{"compound": "CsCl-type TiRu", "method": "SCAN", "volume [Å³/atom]": 14, "experiment": "volume 14.47 Å³/atom (diffraction)"}
{"compound": "CoNi2CuSn4", "space_group": "P3m1", "method": "PET-OMat-S (machine-learned potential)", "formation energy [eV/atom]": -0.1}
{"compound": "FeCo3", "space_group": "Pm-3m, cubic", "method": "LDA", "density of states within about 0.2 eV of the Fermi level [states/eV per atom]": 1.327, "mean Fermi velocity [10⁵ m/s]": 2.576, "spin polarisation near the Fermi level [%]": -35.14, "largest spin moment on one atom [μB]": 2.378}
{"compound": "Au3Cu", "space_group": "Pmmn, orthorhombic", "method": "PBEsol", "elastic Debye temperature [K]": 162.6}
{"compound": "CaAs", "space_group": "P-62m, hexagonal", "system": "uniaxially strained by +1% along [0001]", "method": "HSE03", "calculated band gap [eV]": 0.2}
{"compound": "Cu2BiScSe4", "space_group": "Amm2, orthorhombic", "method": "HSE06", "energy relative to the I-42m order [meV/atom]": -7.341}
{"compound": "Rb2TiBr4I2", "space_group": "C2/m, monoclinic", "method": "HSE06", "volume [Å³/atom]": 37}
{"compound": "BaCa3Se4", "space_group": "Cmmm, orthorhombic", "system": "in the BaCa3S4 lattice", "method": "PBEsol", "elastic Debye temperature [K]": 315.5}